Ru2 Sb1 Sc1 (Fm-3m), (110) face / r2SCAN+rVV10 / WF 4.11 eV
Hf4 O1 (Cmce), (110) face / r2SCAN+rVV10 / WF 3.83 eV
Ni1 Si3 Sm1 (Cmmm), (101) face, non-spin-polarized / DFT-r2SCAN / WF 3.84 eV
Ca1 Ge2 Ni1 (Cmcm), (111) face, non-spin-polarized / DFT-r2SCAN / WF 4.08 eV
B4 W1 (P63/mmc), (10-11) face / DFT-r2SCAN / WF 5.11 eV
Co1 Nb4 Si1 (P4/mcc), (332) face, non-spin-polarized / DFT-PBEsol / WF 4.31 eV
Ni6 Si1 Sn1 (P4/mmm), (111) face / DFT-r2SCAN / WF 4.57 eV
Y12Co6Si (Im-3), (100) surface / DFT-r2SCAN / WF 3.03 eV
Ga2 Mn1 Ti1 (P4/mmm), (211) face / DFT-r2SCAN / WF 4.13 eV
Al1 Y3 Zn2 (P-3m1), (01-14) face / r2SCAN+rVV10 / WF 3.72 eV
Pt (Fm-3m), (110) surface / DFT-r2SCAN / WF 5.47 eV; vs experiment: work function 5.4 eV ((110) face)
Ge4 Nb5 (Pnma), (100) face / DFT-r2SCAN / WF 4.04 eV